DFT results

crystal & symmetry & case & theory & remark & enthalpy of formation [eV per atom] & measured \\
\hline
MgNb2O6 & P2/c, #13 & - & GGA-PBEsol & - & -2.77 & MgNb2O6 (Pbcn): formation enthalpy = -2576 kJ/mol (powder, DSC heat of reaction of MgO with Nb2O5) \\
KC8 & Fddd, #70 & - & PET-OMAD-S (machine-learned potential) & - & -0.07 & formation enthalpy = -32.1 kJ/mol \\
Cs4HFCl2 & Cmmm, #65 & - & GGA-PBE & - & -1.64 & - \\
WCrGa8 & C2/m, #12 & - & PET-OMat-S (machine-learned potential) & - & 0.09 & - \\
TaMoIrCo5 & Amm2, #38 & - & SevenNet-0 (machine-learned potential) & - & -0.22 & - \\
PbZrO3 & I4/m & - & MACE-MPA-0 (machine-learned potential) & - & -2.57 & - \\
TiMoSe4 & P2/m & - & PET-MAD-S 1.6 (machine-learned potential) & doubtful: it includes the strain energy of another functional's geometry & -0.86 & - \\
SrSnSe2 & R-3m, #166 & - & LDA & doubtful: it includes the strain energy of another functional's geometry & -1.19 & - \\
dolomite-type BaB2SnO6 & - & - & WC & - & -2.44 & - \\
HfTi2VO8 & P2, #3 & - & AM05 & doubtful: it includes the strain energy of another functional's geometry & -2.92 & - \\
α-Bi2Pd & C2/m, #12 & initial structure: C2/m & GGA-PBE & doubtful: it includes the strain energy of another functional's geometry & -0.21 & - \\
BaPd2CSe & P4mm, #99 & - & GGA-PBEsol & - & -0.19 & - \\
MgSiO3 & R32, #155 & - & WC & - & -2.74 & MgSiO3 (I): formation enthalpy = -1548.9 kJ/mol (298.15 K, HF solution calorimetry) \\
Ag3Au5 & I4/mmm, #139 & - & GGA-PBEsol & - & -0.06 & - \\
Nb7Mn3Si8 & Cmmm, #65 & - & GGA-PBE & - & -0.42 & - \\
InBNP & P3m1, #156 & - & rev-vdW-DF2 & - & 0.21 & - \\
H2TaNbO6 & R3 & - & GGA-PBEsol & - & -2.07 & - \\
SiPb & I-4m2 & - & PET-OMat-S (machine-learned potential) & - & 0.57 & - \\
MgZn2O3 & P2/m, #10 & - & GGA-PBE & - & -1.74 & - \\
Ga3PAsSb & Imm2 & - & PET-OMat-S (machine-learned potential) & - & -0.25 & - \\
InGaPAs & R3m, #160 & - & LDA & - & -0.23 & - \\
4H-SiC & P63mc & started as P63mc & PET-OMAD-S (machine-learned potential) & - & -0.27 & formation enthalpy = -66.6 kJ/mol, or -0.345 eV/atom (4H) \\
Tm4Ni2C5 & Pmm2, #25 & - & GGA-PBE & - & -0.41 & - \\
K2PdBr4 & P4/mmm, #123 & - & PET-OMat-S (machine-learned potential) & - & -1.31 & formation enthalpy = -938.1 kJ/mol (298 K) \\
Sr2ZrTiO6 & P4/mmm, #123 & - & r²SCAN & - & -3.49 & - \\
Ag2PdH2 & I4/mmm, #139 & - & rSCAN & doubtful: it includes the strain energy of another functional's geometry & 0.09 & - \\
ordered Ge0.8125Si0.1875 & Cm, #8 & - & GGA-PBEsol & doubtful: it includes the strain energy of another functional's geometry & 0.02 & - \\
HfNbW2Mo4 & P4/mmm, #123 & - & rSCAN & doubtful: it includes the strain energy of another functional's geometry & -0.09 & - \\
Ni4Cu5Sn3 & P3m1, #156 & - & PET-OMat-S (machine-learned potential) & - & -0.08 & - \\
Sn4Pb9Si3 & P3m1, #156 & - & MS2 & doubtful: it includes the strain energy of another functional's geometry & 0.37 & - \\
InGaAlSb3 & Imm2, #44 & - & MACE-MPA-0 (machine-learned potential) & - & -0.14 & - \\
Ru2Pt & P-62m, #189 & - & GGA-PBEsol & - & 0.06 & - \\